compound, system, theory, calculated smallest direct gap [eV], experiment
zircon-type LuPO4, 6 GPa, DFT-PBEsol, 6.258, LuPO4 (I41/amd) at ambient pressure: optical gap 8.6 eV (host exciton creation energy)
4H-SnS2, uniaxial strain ∥ [11-20]: -3.6%, HSE06+D3(BJ), 2.407, "unstrained SnS2 (CdI2 type (C6), P-3m1): smallest direct gap 2.88 eV (direct transition, optical absorption)"